First-principles data

Within r2SCAN, the (011) surface of Ni4AlSi3 (Pm) (no spin) is found to have a surface energy σ of 1.74 J m-2.

Within SCAN, HfMnSi (P-62m, hexagonal) is found to have a calculated band gap E_g of 0.00 eV.

SrZrO3 (R-3m) was studied in r2SCAN, where its V/N equals 19.9 Å3/atom. Experimentally, SrZrO3 (Pnma) has a volume of 13.79 Å³/atom (diffraction).

Within r2SCAN, In₂W₂O₅ (P-1, triclinic) is found to have a heat of formation of -1.64 eV atom⁻¹.

Co₂C (Pnnm, orthorhombic) was studied in r2SCAN, where its magnetization M equals 0.00 Bohr magnetons per atom.

Within r2SCAN, YW₄B (Pmmn, orthorhombic) (remark: the magnetic order is undecided) is found to have a maximum local magnetic moment of 0.07 Bohr magnetons, a magnetic polarization J of 0.01 T and a Fermi-level spin polarization magnitude of 2 %.

The (1 1 2) surface of UTi (Pmma, orthorhombic) was studied in PBEsol, where its electron work function equals 3.92 eV.

Ba5C2F2 (C2/m) was studied in r2SCAN (remark: the magnetic order is undecided), where its magnetization M equals 0.00 Bohr magnetons per atom.

Within r2SCAN+rVV10, Ru2VO7 (P-1) is found to have a V/N of 10.4 Å3/atom.

Within r2SCAN, Pt₃Ga (P1, triclinic) (nonmagnetic calculation) is found to have a V/N of 15.2 Å3/atom. Experiment gives Pt3Ga (P4/mbm) a volume of 14.76 Å³/atom (diffraction).

Within r2SCAN, TaCrC (P4/nmm, tetragonal) (nonmagnetic calculation) is found to have a V/N of 11.4 Å3/atom.

PtTiF₄ (Cmcm, orthorhombic) was studied in r2SCAN+U (remark: the magnetic order is undecided), where its maximum local magnetic moment equals 0.17 Bohr magnetons, its magnetic polarization J equals 0.01 T, its Fermi-level spin polarization magnitude equals 7 % and its magnetic energy difference ΔE = E_other − E_FM (lowest-energy other order) equals 0.0 meV per magnetic atom.

Within r2SCAN, the (1 0 0) surface of Zn₃Fe₂SiS₈ (P-4, tetragonal) is found to have a surface energy σ of 0.52 J m-2.

LaTiVO₆ (Pna2₁, orthorhombic) was studied in r2SCAN, where its V/N equals 12.1 Å3/atom.

Within r2SCAN+rVV10, Rb3PbO (R-3m) is found to have a V/N of 31.6 Å3/atom.

Within DD-r2SCANH with spin-orbit coupling, MoS4 (P1) is found to have a calculated band gap E_g of 2.27 eV. Experimentally, MoS4 (amorphous) has an optical gap of 1.55 eV (film, S/Mo ratio approximately 4, pulsed laser deposited, Tauc plot).

Na₃LiFe₄O₁₂ (R-3, rhombohedral) was studied in r2SCAN, where its ρ_calc equals 3.89 g/cc, its formation energy with respect to competing phases equals 0 meV atom⁻¹ and its cohesive energy (E_coh) equals 4.40 eV atom⁻¹.

Bi2IrO7 (P-1) was studied in r2SCAN+rVV10, where its heat of formation equals -0.97 eV atom⁻¹.

Within r2SCAN, Ta₇C (C2/m, monoclinic) is found to have a ρ_calc of 16.05 g/cc, a formation energy with respect to competing phases of 45 meV atom⁻¹, a cohesive energy (E_coh) of 8.14 eV atom⁻¹ and a DOS at E_F of 0.85 per eV per atom.

MgBe₂P₂ (P-4m2, tetragonal) was studied in r2SCAN, where its bulk modulus equals 80 GPa.

Within r2SCAN, the (1 0 0) surface of YTi₄Mn₂ (I4/mmm, tetragonal) is found to have an electron work function of 3.45 eV.

CuMg4O5 (C2/m) was studied in r2SCAN+U, where its maximum local magnetic moment equals 0.67 Bohr magnetons, its magnetic polarization J equals 0.00 T and its magnetic energy difference ΔE = E_other − E_FM (lowest-energy other order) equals -34.3 meV per magnetic atom.

Mg₂ZrSe₄ (Cmmm, orthorhombic) was studied in r2SCAN+rVV10, where its ρ_calc equals 4.67 g/cc, its formation energy with respect to competing phases equals 30 meV atom⁻¹ and its cohesive energy (E_coh) equals 4.40 eV atom⁻¹.

ZrMnSb (F-43m, cubic) was studied in r2SCAN, where its modulus of rigidity equals 48 GPa and its Young's modulus of elasticity equals 122 GPa.